Computed values

According to rMS-RPBEl, InMg2SnSr (space group Fmm2, #42) has an atomic volume of 29 Å³ per atom.
At the SG4 level, CaGeZn (space group P6_3mc, #186) (at 0.5 GPa) shows an atomic volume of 20 Å³ per atom.
At the GFN1-xTB (tight binding) level, Pt2S2Se4Ti (space group P3m1, #156) (at 2 GPa) (remark: doubtful: it relaxed to a cell whose proportions differ from the given one's by over 8%) shows an atomic volume of 18 Å³ per atom.
At the HSE level, CsOsF6 (caesium hexafluoroosmate(V)) (space group R-3, #148) (remark: doubtful: two programs disagree under PBEsol) shows an atomic volume of 20 Å³ per atom.
At the vdW-DF3-opt1 level, Ca2SiO4 (C2S) (space group Pbam, #55) shows an atomic volume of 11 Å³ per atom. When Ca2SiO4 (P21/c) is measured, the volume is 12.24 Å³/atom (diffraction).
According to r²SCAN, NiAs-type titanium monoarsenide (at 2 GPa) has an atomic volume of 17 Å³ per atom.
According to r2SCAN+D3(BJ), Pd2W (space group Immm, #71) (+3% isotropic strain within the (001) plane) has an atomic volume of 15 Å³ per atom.
At the r²SCAN level, C2LiS2 (space group C2/m, #12) shows an atomic volume of 19 Å³ per atom.
At the GGA-PBEsol level, ε-dititanium nitride (-2% isotropic strain within the (110) plane) shows an atomic volume of 12 Å³ per atom. When unstrained Ti2N (P42/mnm) is measured, the volume is 12.37 Å³/atom (diffraction).
According to HSE, O8ScSr2Y3 (space group Pmn2_1, #31) has an atomic volume of 14 Å³ per atom.
At the MS-B86bl level, Y2Mn4SnSi3 (space group Amm2) shows an atomic volume of 17 Å³ per atom.
At the HSE06+D3(BJ) level, At6F3LaLu2 (space group Cm, #8) shows an atomic volume of 29 Å³ per atom.
At the SevenNet-0 (machine-learned potential) level, Ge (germanium) (space group P4_32_12, #96) shows an atomic volume of 21 Å³ per atom. In the lab, Ge (P43212) shows a volume of 20.45 Å³/atom (diffraction).
At the HSE12s level, MoNb4 (space group P-1, #2) shows an atomic volume of 17 Å³ per atom.
At the r²SCAN level, Al3BaCu6Sr2 (space group C2/m, #12) shows an atomic volume of 22 Å³ per atom.
At the DFT-LDA level, Cu2CdSnTe4 (space group I-42m) (+0.75% uniaxial strain along [100]) shows an atomic volume of 28 Å³ per atom.
According to rVV10, GaBiCl6 (space group P312) has an atomic volume of 28 Å³ per atom.
According to BEEF-vdW, Cu8Rh (space group I4/mmm, #139) has an atomic volume of 13 Å³ per atom.
According to HSE, Mo2N (dimolybdenum nitride) (space group P6_3/mmc, #194) has an atomic volume of 12 Å³ per atom. When Mo2N (I41/amd) is measured, the volume is 11.76 Å³/atom (diffraction).
At the PET-OMat-S (machine-learned potential) level, BaSrWMoO8 (space group I-4) shows an atomic volume of 16 Å³ per atom.
At the PET-OMAD-S (machine-learned potential) level, LiO2Tl (space group P3m1, #156) shows an atomic volume of 13 Å³ per atom.
At the r²SCAN level, CuScSi (space group P6_3/mmc, #194) shows an atomic volume of 16 Å³ per atom.
At the HSE level, CsF6KPb (space group P3m1, #156) shows an atomic volume of 19 Å³ per atom.
According to LAK, Al2B3N5 (space group R3m, #160) has an atomic volume of 8 Å³ per atom.